With r2SCAN, we obtain for Al<sub>3</sub>CuMn<sub>2</sub> in P4/mmm, tetragonal a volume per atom of 13.5 Å3/atom. With r2SCAN, we obtain for Cr<sub>5</sub>Mg<sub>2</sub>C<sub>3</sub> in I4/mmm, tetragonal a volume per atom of 11.6 Å3/atom. With r²SCAN+U+rVV10, we obtain for Fe7O7(OH)5 in Cm a volume per atom of 10.2 Å3/atom. Calculations on Mo<sub>3</sub>Ni<sub>2</sub>Li<sub>2</sub>O<sub>12</sub> in C2/c, monoclinic with r²SCAN+U yield a volume per atom of 12.0 Å3/atom. Calculations on fluorite-type SrCl<sub>2</sub> with r2SCAN yield a volume per atom of 28.5 Å3/atom. Experiment gives it a volume of 28.30 Å³/atom (diffraction). With r2SCAN, we obtain for Ga<sub>3</sub>La<sub>5</sub>Ba in Pnma, orthorhombic (without spin polarization) a volume per atom of 32.3 Å3/atom. Calculations on PtMn<sub>5</sub>As<sub>2</sub> in Amm2, orthorhombic with r²SCAN+rVV10 yield a volume per atom of 15.6 Å3/atom. With r2SCAN, we obtain for InLi<sub>3</sub>P<sub>2</sub> in I-42d, tetragonal a volume per atom of 18.0 Å3/atom. With r2SCAN, we obtain for Cr<sub>3</sub>Cs<sub>2</sub>H<sub>10</sub> in C2/m, monoclinic a volume per atom of 14.2 Å3/atom. With r²SCAN+U+rVV10, we obtain for CrMgC<sub>2</sub>O<sub>6</sub> in C2/c, monoclinic a volume per atom of 11.1 Å3/atom. With r2SCAN, we obtain for Ge<sub>2</sub>C in C2/m, monoclinic a volume per atom of 18.8 Å3/atom. Calculations on Zn2SnO3(CO3) in P21/m with r²SCAN+rVV10 yield a volume per atom of 12.2 Å3/atom. With r²SCAN+rVV10, we obtain for NbCo3P2 in Pmmn a volume per atom of 11.6 Å3/atom. Calculations on Ag3VO4 in I-43d (no spin) with r2SCAN yield a volume per atom of 18.4 Å3/atom. In experiments on Ag3VO4 (C2/c), the volume is 14.58 Å³/atom (100 K, diffraction). Calculations on WN2 in P42/mnm with r2SCAN yield a volume per atom of 11.3 Å3/atom. Experiment gives WN2 (R-3m) a volume of 13.18 Å³/atom (diffraction). With r²SCAN+rVV10, we obtain for Al<sub>3</sub>YS<sub>6</sub> in Pa-3, cubic a volume per atom of 22.5 Å3/atom. Calculations on MoCaO<sub>3</sub> in Imma, orthorhombic with r²SCAN+rVV10 yield a volume per atom of 11.9 Å3/atom. In the lab, MoCaO3 (Pnma) shows a volume of 11.84 Å³/atom (diffraction). With r2SCAN, we obtain for ScPt<sub>2</sub>CuO<sub>6</sub> in Pm, monoclinic a volume per atom of 11.2 Å3/atom. Calculations on Zr<sub>3</sub>C in P-3m1, trigonal with r2SCAN yield a volume per atom of 19.0 Å3/atom. Calculations on RuCaGe<sub>2</sub> in P2<sub>1</sub>/m, monoclinic (without spin polarization) with r2SCAN yield a volume per atom of 19.8 Å3/atom. Calculations on WHfO<sub>4</sub> in P2<sub>1</sub>/c, monoclinic with r2SCAN yield a volume per atom of 11.7 Å3/atom. Calculations on V3Cr5Ag2 in P4/mmm with r2SCAN yield a volume per atom of 14.4 Å3/atom. With r2SCAN, we obtain for Zn2Au2O3 in C2/m a volume per atom of 13.4 Å3/atom. Calculations on InAl2TiO6 in R-3 with r²SCAN+U yield a volume per atom of 11.9 Å3/atom.